First-principles data

According to MACE-MPA-0 (machine-learned potential), rhombohedral Cs3Li3As2 (R-3m, No. 166) has a volume of 34.7 Å³/atom.
At the MACE-MPA-0 (machine-learned potential) level, cubic Sr2TiRuO6 (Fm-3m, No. 225) shows a volume of 12.5 Å³/atom.
According to EAM (force field), tetragonal TaPd6Al (P4/mmm, No. 123) has an elastic constant C44 of 57.35 GPa, a Poisson's ratio (Hill average) of 0.432, a longitudinal speed of sound in a polycrystal of 3.962 km/s, a transverse speed of sound in a polycrystal of 1.371 km/s and an elastic Debye temperature of 186.4 K.
At the GGA-PBEsol level, monoclinic Y3Hf2ZrP6 (C2/m, No. 12) shows an energy of formation of -1.54 eV/atom.
At the HISS level, monoclinic WTaAl6 (C2/m, No. 12) shows a calculated band gap of 0.00 eV.
At the GGA-PBEsol level, tetragonal NbNi (P4/mmm, No. 123) shows a density of states within about 0.2 eV of the Fermi level of 0.920 states/eV per atom, a mean Fermi velocity of 4.369 10⁵ m/s, a shear modulus (Hill average) of 55.75 GPa, a Young's modulus (Hill average) of 153.7 GPa, an elastic constant C11 of 327.3 GPa and an elastic constant C12 of 136.2 GPa. Measurements on NbNi (amorphous) find a Young's modulus of 132 GPa (298 K).
At the HISS+SOC level, ε-TaN (P-62m, No. 189) (under biaxial strain of +1.6% in the (0001) plane) shows a calculated band gap of 0.00 eV. As measured, unstrained TaN (ε, hexagonal, P-62m) has a band gap of 0 eV (a metal, no gap).
At the GGA-PBEsol level, orthorhombic ScInN2 (Pmmm, No. 47) shows a volume of 11.9 Å³/atom.
At the HSE level, tetragonal CaTiPt2Ga (I-4m2, No. 119) shows a density of states within about 0.2 eV of the Fermi level of 0.665 states/eV per atom.
According to GGA-PBEsol, rhombohedral In3GaAs4 (R3m, No. 160) (constrained to the In3GaP4 lattice) (remark: doubtful: the gap is so narrow that the bands may be crossed or inverted) has a calculated band gap of 0.08 eV. As measured, unstrained In3GaAs4 (alloy, F-43m) has a band gap of 0.57 eV (13 K, photoluminescence).
According to r²SCAN, rhombohedral Mg2Zn3S4Te (R3m, No. 160) (under biaxial strain of +0.75% in the (0001) plane) (remark: without LO-TO splitting) has a top optical phonon of 398 cm-1.
According to WC, Ba2SrMgZn2Se6 (C2/m) (remark: doubtful: it includes the strain energy of another functional's geometry) has an energy of formation of -1.46 eV/atom.
According to HSE, hexagonal Nb4AuZnC2 (P-6m2, No. 187) (remark: doubtful: it includes the strain energy of another functional's geometry) has an energy of formation of -0.50 eV/atom.
At the HISS level, tetragonal MnAgZnIn (P4mm, No. 99) (remark: without LO-TO splitting) shows a top optical phonon of 183 cm-1.
At the r²SCAN level, Zn5S4Se (Imm2) shows a mean electron mass of 0.18 m_e.
According to HSE, tetragonal La5LuIn2N2 (I4/mmm, No. 139) has a lowest optical phonon at the zone centre (negative if imaginary) of 37.19 cm⁻¹.
At the r²SCAN level, tetragonal BaPdGa3 (I4mm, No. 107) shows a density of states within about 0.2 eV of the Fermi level of 0.438 states/eV per atom, a Drude plasma energy (mean over directions) of 5.266 eV, a Drude plasma energy (in the basal plane) of 5.676 eV, a Drude plasma energy (along c) of 4.332 eV, a resistivity times mean free path, ρλ (mean over directions) of 13.51 10⁻¹⁶ Ω m² and a resistivity times mean free path, ρλ (in the basal plane) of 11.35 10⁻¹⁶ Ω m².
At the HSEsol level, GaBP2 (P-4m2) (+1.6% uniaxial strain along [100]) shows a calculated band gap of 1.13 eV.
According to optB88-vdW, Hf2ZrGa3 (Cmmm) (+2.25% biaxial strain in the (001) plane) has a calculated band gap of 0.00 eV.
At the MS-PBEl level, trigonal Mg2LaAs2 (P-3m1, No. 164) shows a density of states within about 0.2 eV of the Fermi level of 0.361 states/eV per atom.
According to GGA-PBEsol, tetragonal Rb2MnCl5Br (I4mm, No. 107) (remark: without LO-TO splitting) has a top optical phonon of 340 cm-1.
According to GGA-PBEsol, CPb3 (P3m1) has a density of 10.08 g/cm³, a mean distance to the nearest neighbour of 2.517 Å, a lattice constant a of 3.622 Å, a lattice constant c of 27.56 Å and a mean distance from the Pb site to its first shell of neighbours of 2.799 Å.
According to AM05, TiGe3C4 (R3m) has a hole mass (harmonic mean over directions) of 0.528 m_e.
According to GGA-PBEsol, BaMgC2O6 (R-3) has a mean electronic relative permittivity of 2.856, a long-wavelength refractive index (mean over directions) of 1.690 and a birefringence (extraordinary less ordinary index) of -0.189. When BaMgC2O6 (norsethite, R32) is measured, the refractive index is 1.694 (at 589 nm, in the basal plane).
At the MACE-MPA-0 (machine-learned potential) level, monoclinic PbSi4O9 (C2, No. 5) shows a volume of 11.5 Å³/atom.
At the PET-OMat-S (machine-learned potential) level, YAg2Zn2 (I4/mmm) (-1.2% biaxial strain in the (110) plane) (remark: without LO-TO splitting) shows a top optical phonon of 234 cm-1.
According to HISS, tetragonal NaAlSe2 (I-42d, No. 122) has a calculated smallest direct gap of 4.140 eV.
According to r²SCAN, TaRh2B4 (Immm) (+1.5% uniaxial strain along [001], other dimensions held) has a lowest optical phonon at the zone centre (negative if imaginary) of 108.2 cm⁻¹.
According to r²SCAN, cubic MgZr3P (Pm-3m, No. 221) has a density of 4.618 g/cm³, a mean distance to the nearest neighbour of 2.658 Å, a lattice constant a of 4.909 Å and a mean distance from the P site to its 6 nearest neighbours of 2.454 Å.
At the HSE06+D3(BJ) level, monoclinic Bi2As3P3S12 (Pm, No. 6) shows a calculated band gap of 1.26 eV.
At the HSE level, rhombohedral CdSe (R3m, No. 160) (-3% axial strain in the [1-100] direction) shows a lattice constant a of 4.266 Å, a lattice constant c of 53.50 Å, a density of 5.532 g/cm³, a mean distance to the nearest neighbour of 2.644 Å, a shortest distance from Se to its first shell of neighbours of 2.644 Å and a longest distance from Se to its first shell of neighbours of 2.661 Å. Experiment gives unstrained CdSe (cadmoselite, P63mc) a density of 5.6738 g/cm³ (X-ray density).
At the LDA level, trigonal BSe (P-3m1, No. 164) shows a calculated band gap of 1.69 eV.